First-principles data

At the HSE06@PBE level, the (100) surface of stishovite (SiO2) (space group #136) (film thickness 14.7 Å) shows a theoretical smallest direct gap of 6.679 eV. In experiments on bulk SiO2 (P42/mnm), the optical gap is 8.75 eV (single crystal, 290 K, optical absorption threshold).
At the HSE06@PBE level, a (11-20)-oriented Pb3SSeTe surface (space group #156) (film thickness 4.3 Å) shows a theoretical smallest direct gap of 2.081 eV.